Experimentally, Bi2Se3 (tetradymite, R-3m) has a band gap of 0.27 eV (298 K). Bi2Se3 [Pccn] was studied in vdW-DF-cx, where its calculated band gap equals 1.1 eV. Co₃Ag₃Cu intermetallic [Cm, monoclinic] was studied in HSE06 hybrid DFT, where its calculated band gap equals 0.0 eV. Experimentally, unstrained Y2O3 (Ia-3) has a band gap of 5.6 eV (approximate value). Gd2S3-type Y₂O₃ (+1.6% biaxial strain in (001), no Poisson relaxation) was studied in r2SCAN meta-GGA, where its calculated band gap equals 3.4 eV. Within PBEsol+U, GdPtAl4Ge2 [R-3m] is found to have a calculated band gap of 0.0 eV. Zr2TiVS8 [P-3m1] was studied in r²SCANh (remark: doubtful: the k-points may have missed a band edge, or a crossing of bands), where its calculated band gap equals 0.2 eV. Within HSE06 hybrid DFT, strontium magnesium oxide (SrMgO₄) [C2, monoclinic] (+1.5% (100) biaxial strain) is found to have a calculated band gap of 4.8 eV. tungsten manganese germanide (WMn₂Ge) [P4/mmm, tetragonal] was studied in HSE06 hybrid DFT, where its calculated band gap equals 0.0 eV. magnesium tin zinc telluride (MgSn₂ZnTe₄) [P2/m, monoclinic] was studied in DFT (PBEsol), where its calculated band gap equals 0.0 eV. Within CAM-B3LYP, lutetium niobium vanadium oxide (Lu₂NbVO₈) [C2, monoclinic] (P = 4.5 GPa) is found to have a calculated band gap of 7.3 eV. Na3AlF6 [I4/mmm] was studied in r2SCAN meta-GGA, where its calculated band gap equals 6.1 eV. Pb4HgS5 [R-3m] was studied in HSE06 hybrid DFT, where its calculated band gap equals 1.0 eV. Within HSE06 hybrid DFT, NiN₄H₆O₄ [C2/m, monoclinic] (P = 6 GPa) is found to have a calculated band gap of 2.9 eV. Experimentally, BaSrTi2O6 (alloy, Pm-3m) has a band gap of 3.46 eV (film, optical absorption edge). barium strontium titanium oxide (BaSrTi₂O₆) [P4/mmm, tetragonal] was studied in mBJ, where its calculated band gap equals 2.7 eV. Within SOGGA, C₁₂H₄F₄Cl₂O₂ [P-1, triclinic] (P = 3 GPa) is found to have a calculated band gap of 0.7 eV. Within HISS, calcium iron iridium germanide (CaFeIrGe₂) [I-4m2, tetragonal] is found to have a calculated band gap of 0.0 eV. Within rVV10, niobium molybdenum sulfide (NbMoS₄) [R3m, rhombohedral] ([11-20]–[1-100] shear strain: +4.5%) is found to have a calculated band gap of 0.0 eV. Within DFT (PBEsol), Ni₃Pd₃Sn₂ intermetallic [P2₁/m, monoclinic] ([001]–[010] shear strain: +4.5%) is found to have a calculated band gap of 0.0 eV. Ag2CdSiSSe3 [Cm] was studied in HSE06 hybrid DFT, where its calculated band gap equals 1.5 eV. In₂Ga₃P₄As [Cm, monoclinic] (P = 4 GPa) was studied in HSE06 hybrid DFT (remark: doubtful: the k-points may have missed a band edge, or a crossing of bands), where its calculated band gap equals 2.0 eV. Measurements on unstrained MgTa2O6 (P42/mnm) find a band gap of 4.28 eV (absorption edge in optical transmission). trirutile-type MgTa₂O₆ (+3% [110] uniaxial strain) was studied in HSE06 hybrid DFT, where its calculated band gap equals 4.4 eV. UPt2In [I4/mmm] (+1% biaxial strain in the (001) plane) was studied in HISS, where its calculated band gap equals 0.0 eV. Within TASK, NaAu3ZrSe2S2 [Cmm2] is found to have a calculated band gap of 0.9 eV. Within SCAN0, Hg₂Cd₂S₂TeSe [Cm, monoclinic] (R3m-type ordering) is found to have a calculated band gap of 0.8 eV. Within HSE06 hybrid DFT, ordered Cd₀.₇₅Hg₀.₂₅S [R3m, rhombohedral] (+2% (11-20) biaxial strain) is found to have a calculated band gap of 1.3 eV. Mo₃S₄Se₂ [Cm, monoclinic] (P = 6 GPa) was studied in evGW0@PBEsol, where its calculated band gap equals 0.9 eV. cobalt nickel germanide (CoNi₂Ge) [P4/mmm, tetragonal] was studied in HSE06 hybrid DFT, where its calculated band gap equals 0.0 eV. Within r²SCANh, CH₃Cl₃Sn [Pnma, orthorhombic] ([001]–[010] shear strain: +3.6%) is found to have a calculated band gap of 5.0 eV. Within vdW-DF-C09, LaFeO3 [Imma] is found to have a calculated band gap of 0.4 eV. CsHSb₂MoO₉ [P2₁/c, monoclinic] (lattice fixed to that of CsHP₂MoO₉) was studied in DD-r²SCANH+SOC, where its calculated band gap equals 4.9 eV. Within DFT (PBEsol), Mg₅HgS₄Se₂ [P3m1, trigonal] is found to have a calculated band gap of 1.2 eV. Within SCAN, LiCaH3 [Pm-3m] is found to have a calculated band gap of 1.8 eV. Within DFT (PBEsol), FePt₆Hg intermetallic [P4/mmm, tetragonal] (lattice fixed to that of FePt₆Zn) is found to have a calculated band gap of 0.0 eV.